crystal  symmetry  case  theory  remark  result  expt.
ordered Ga0.75Al0.25N  No. 6  -0.75% biaxial strain in the (001) plane  HSE06@PBE  -  calculated smallest direct gap 3.789 eV  Ga0.75Al0.25N (alloy, P63mc): band gap 3.95 eV (film, 106 nm, 300 K, spectroscopic ellipsometry)
bct tin  No. 139  -  DFT-PBEsol  -  bulk modulus 56 GPa  bulk modulus 56.65 GPa (body-centered tetragonal, high-pressure phase, extrapolated to zero pressure, diamond anvil XRD)
BrKO3  No. 160  +1.6% uniaxial strain along [1-100]  DFT-PBE  -  lowest optical phonon at the zone centre (negative if imaginary) 66.99 cm⁻¹; mean electronic relative permittivity 2.710; long-wavelength refractive index (mean over directions) 1.646  unstrained BrKO3 (rhombohedral, R3m): refractive index 1.54 (single crystal, at 589 nm, along c)
rock-salt silver chloride  No. 225  +1% biaxial strain in the (001) plane  TASK  -  hole mass (harmonic mean over directions) 0.618 m_e  -
GdO2  No. 225  at 4 GPa  PBEsol+U  -  density of states within about 0.2 eV of the Fermi level 0.758 states/eV per atom; mean Fermi velocity 2.782 10⁵ m/s; spin polarisation near the Fermi level 99.83 %; largest spin moment on one atom 6.809 μB  -
AlGaIn2N4  No. 6  -1% uniaxial strain along [001]  DFT-PBEsol  -  energy relative to the unstrained cell 0.853 meV/atom; uniaxial stress, positive in tension -1.980 GPa  -
ordered CaCl1.5Br0.5  No. 187  -  DFT-PBEsol  doubtful  hole mass (harmonic mean over directions) 3.617 m_e  -
O6PbSrZr2  No. 25  -1.2% uniaxial strain along [010]  DFT-PBE  -  longest distance from Pb to its first shell of neighbours 2.536 Å; mean transverse strain 0.410 %  -
WMo3N4  P-6m2  -  MACE-MPA-0 (machine-learned potential)  -  bulk modulus 429 GPa  -
strontium nitride bromide (Sr2NBr)  No. 166  on the lattice of Ba2NBr  DFT-PBEsol  without LO-TO splitting  highest zone-center phonon 314 cm⁻¹  -
CuAl5  Pmmn  -  DFT (r2SCAN)  -  density of states within about 0.4 eV of the Fermi level 0.368 states/eV per atom  -
AsH8Na2O10P  No. 6  -  DFT (r2SCAN)  doubtful  hole mass (harmonic mean over directions) 8.615 m_e  -
O2PbSn  No. 160  +3% biaxial strain in the (0001) plane  DFT (r2SCAN)  -  energy relative to the unstrained cell 10.55 meV/atom; mean in-plane stress, positive in tension 2.897 GPa  -
trimolybdenum phosphide (Mo3P)  No. 121  -2.25% uniaxial strain along [001]  DFT-PBE  -  density of states within about 0.4 eV of the Fermi level 0.667 states/eV per atom  -
GeHgTe2  -  free-standing 2D crystal, +2.4% biaxial strain in its plane  hybrid DFT (HSE06)  -  calculated smallest direct gap 0.733 eV  -
bismuth telluroiodide (BiTeI)  -  free-standing 2D crystal, +1% biaxial strain in its plane  MACE-MPA-0 (machine-learned potential)  -  energy relative to the unstrained cell 1.083 meV/atom; mean in-plane stress, positive in tension 0.299 N/m  -